First-principles data

HSEsol+SOC gives IrRhZnAl (space group No. 216) a cell volume per atom of 13.0 Å³ per atom. PBEsol gives CuAgIn (space group Cc) a cell volume per atom of 16.8 Å³ per atom. PET-OMAD-S+D3(BJ) (machine-learned potential) gives elemental sulfur (S) (space group No. 20) (+0.75% (001) biaxial strain) a cell volume per atom of 21.6 Å³ per atom. When unstrained S (Fddd) is measured, the volume is 26.15 Å³/atom (293 K, diffraction). r²SCAN gives Nb2Ag (space group No. 12) a cell volume per atom of 17.6 Å³ per atom. HSE06 predicts that tetragonal scheelite bismuth vanadium tetraoxide has a cell volume per atom of 12.7 Å³ per atom. Experimentally, BiVO4 (Pbcn) has a volume of 13.51 Å³/atom (diffraction). r²SCAN predicts that MgTiF6 (space group C2/m) has a cell volume per atom of 13.6 Å³ per atom. PET-OMAD-S (machine-learned potential) predicts that InAlGaP3 (space group No. 9) has a cell volume per atom of 21.8 Å³ per atom. r²SCAN gives Sr3Sc2Li2O5Se2 (space group No. 139) a cell volume per atom of 16.4 Å³ per atom. r2SCAN+rVV10 predicts that Zr8Pt2CuNi (space group I4/mmm) has a cell volume per atom of 19.3 Å³ per atom. r²SCAN gives Li3MoO3F3 (space group No. 146) (-2% (0001) biaxial strain) a cell volume per atom of 9.9 Å³ per atom. MACE-MPA-0 (machine-learned potential) predicts that TaIr (space group No. 63) has a cell volume per atom of 16.3 Å³ per atom. In the lab, TaIr (Pmma) shows a volume of 15.47 Å³/atom (diffraction). HSE06 predicts that BaGa3In (space group I4mm) has a cell volume per atom of 24.7 Å³ per atom. WC predicts that In4BSb5 (space group R3m) has a cell volume per atom of 31.8 Å³ per atom. PBEsol gives CsKPtC2 (space group No. 156) a cell volume per atom of 26.1 Å³ per atom. rVV10 gives CuAu-ordered InGaP2 (space group P-4m2) (-1% uniaxial strain along [001]) a cell volume per atom of 23.7 Å³ per atom. HSE06 predicts that Cu4AgIn (space group Cmmm) has a cell volume per atom of 14.5 Å³ per atom. LDA gives Mg2YPd3 (space group No. 123) a cell volume per atom of 16.8 Å³ per atom. PET-MAD-S 1.6 (machine-learned potential) gives In3Al5P6As2 (space group No. 160) a cell volume per atom of 23.0 Å³ per atom. PET-OMat-S (machine-learned potential) predicts that YZnPO (space group R-3m) has a cell volume per atom of 16.7 Å³ per atom. PBEsol predicts that MgY2Ni (space group No. 65) has a cell volume per atom of 22.7 Å³ per atom. PET-OMAD-S (machine-learned potential) predicts that GaAl2BAs4 (space group No. 38) has a cell volume per atom of 20.4 Å³ per atom. r2SCAN+rVV10 predicts that SrCa5Ge2O2 (space group I4/mmm) has a cell volume per atom of 21.4 Å³ per atom. HSE06 predicts that Sr2Cu2MgO2Se2 (space group No. 139) has a cell volume per atom of 16.9 Å³ per atom. MS0 predicts that TaPd2Al (space group P4/mmm) has a cell volume per atom of 14.8 Å³ per atom. TM gives IrW3O8 (space group No. 71) a cell volume per atom of 11.3 Å³ per atom. PET-MAD-S 1.6 (machine-learned potential) predicts that α-titanium (space group No. 194) (-1.2% (10-10) biaxial strain) has a cell volume per atom of 17.3 Å³ per atom. In the lab, unstrained Ti (P63/mmc) shows a volume of 17.66 Å³/atom (diffraction). LDA predicts that TiPtCu4 (space group No. 216) has a cell volume per atom of 12.1 Å³ per atom. PET-OMat-S (machine-learned potential) gives Nb4Rh4BiSb3 (space group No. 215) a cell volume per atom of 20.4 Å³ per atom. HSE06 gives CaPd3Au2 (space group Cmmm) a cell volume per atom of 19.1 Å³ per atom. r²SCAN predicts that cubic silicon hexaboride has a cell volume per atom of 10.1 Å³ per atom. Experimentally, SiB6 (Pm-3m) has a volume of 10.06 Å³/atom (diffraction). PBEsol predicts that Rb2Cs2Zn4AsP3 (space group Cm) has a cell volume per atom of 27.0 Å³ per atom. r²SCAN gives CaAlF6 (space group No. 225) a cell volume per atom of 16.4 Å³ per atom.